Calculated properties

HSE06+D3(BJ) predicts that Sn_Bi (site 2 of 2) in Ag₂Bi₂O₂SSe (space group No. 99) (site fraction 1/8) has a computed largest spacing between adjacent energy levels near the Fermi level of 0.501 eV and a computed E_LUMO − E_HOMO of 0.000 eV.

HISS predicts that the ordered Sc₀.₅In₀.₅N(010) surface (space group No. 26) (thickness t = 18.3 Å) has an E_vac − E_CBM of 3.3 eV.

hybrid DFT (HSE06) gives the ScPd₇Ga₂(100) surface (space group No. 139) (thickness t = 4.0 Å) (remark: doubtful) a near-Fermi-level density of states (DOS, window half-width ≈ 0.2 eV) of 0.377 states/eV per atom.

DFT (LDA) gives the (11-20) surface of IrCo3Ni (space group R3m) (5.1 Å film) a work function φ of 4.6 eV.

DFT-PBEsol predicts that a (110) thin film of Ca₃SnSe₄ (thickness ≈ 12 Å, indexed as {100} in the underlying cubic cell) has an ionization potential (IP) of 4.1 eV.

DFT (r2SCAN) gives the (100) surface of VSnO4 (space group I41md) (9.8 Å film) a work function φ of 5.3 eV.

PET-MAD-S 1.6 (machine-learned potential) predicts that Ca₂Cu₃Ga (space group No. 194) has a formation energy of -0.2 eV atom⁻¹.

HISS gives a (112̄0) thin film of ScMoC₂ (approximately 8 Å thick, indexed in the ordered unit cell, with Y on the outermost Sc sites) a near-Fermi-level density of states (DOS, window half-width ≈ 0.2 eV) of 0.107 states/eV per atom, a spin polarization near EF of 97.33 % and a largest atomic spin magnetic moment of 0.821 μB.

In experiments on UPb3 (Pm-3m), the band gap is 0 eV (a metal, no gap). LDA (VWN) gives L12 UPb₃ (remark: not the ground state) a computed electronic band gap of 0.0 eV.

hybrid DFT (HSE06) gives the (101) surface of MgZr3Co2 (space group P4/mmm) (8.8 Å film) a near-Fermi-level density of states (DOS, window half-width ≈ 0.2 eV) of 0.446 states/eV per atom, a spin polarization near EF of 13.55 % and a largest atomic spin magnetic moment of 1.629 μB.

HSEsol gives Sc₆GeSe₂S₃ (space group No. 12) a near-Fermi-level density of states (DOS, window half-width ≈ 0.4 eV) of 0.360 states/eV per atom.

DFT (LDA) predicts that a neutral Hf vacancy in HfFe2Ge (space group Fm-3m) (32-atom cell) (remark: doubtful: the moment doesn't fit the electron count, so bands are partly filled on this k-mesh) has a total spin moment ms of the cell of 8.767 μB and a largest atomic spin magnetic moment of 1.234 μB.

DFT-PBEsol gives V_Mg[0] (site 1 of 2) in Mg₂CdZn₄O₇ (space group No. 8) (28 atoms/cell) a total spin moment ms of the cell of 1.919 μB and a largest atomic spin magnetic moment of 0.349 μB.

r2SCAN+SOC predicts that Pb substituting for Ru in CsCl-type RuSi (space group Pm-3m) (12.5% Pb) has a near-Fermi-level density of states (DOS, window half-width ≈ 0.4 eV) of 0.584 states/eV per atom.

DFT (r2SCAN) predicts that Sc₄CN (space group No. 12) has a volume per atom of 17 A^3/atom.

DFT-PBEsol predicts that Pb₃Sn₂Se₂Te₃ (space group No. 12) has a computed electronic band gap of 0.0 eV.

r2SCAN-L gives Ni3Ti-type TiPd₃ a near-Fermi-level density of states (DOS, window half-width ≈ 0.4 eV) of 0.533 states/eV per atom.

PET-OMat-S (machine-learned potential) gives Rh substituting for Co in Fe2CoGe (space group F-43m) (1 in 8) a substitution energy of -0.1 eV.

DFT-PBEsol gives Al_Ni (next to 5 Ge, 3 Ni, 1 Pd and 1 Si) in ordered PdNiGe₁.₂₅Si₀.₇₅ (space group No. 6) (site fraction 1/8) a near-Fermi-level density of states (DOS, window half-width ≈ 0.4 eV) of 0.326 states/eV per atom.

r2SCAN+rVV10 predicts that Au_Ag in AgGa₂Se₄ (space group No. 111) (site fraction 1/4) has a substitution energy of 0.4 eV.

hybrid DFT (HSE06) gives Fe₈Au (space group No. 12) a net magnetic moment μ of 2.6 μ_B/atom.

DFT (r2SCAN) gives W_Ni in Ni₂SiO₄ spinel (12.5% W-doped) a unit-cell parameter a of 8.126 Å, a mean distance between the dopant and its 6 nearest neighbours of 2.114 Å and a relative change in mean atomic volume of 3.162 %.

DFT (r2SCAN) predicts that Ir₄Al₂InSn₃ (space group No. 6) has a formation energy of -0.4 eV atom⁻¹.

hybrid DFT (HSE06) gives the (11-20) surface of CaPdZnGa (space group R3m) (6.5 Å film) a near-Fermi-level density of states (DOS, window half-width ≈ 0.2 eV) of 0.326 states/eV per atom.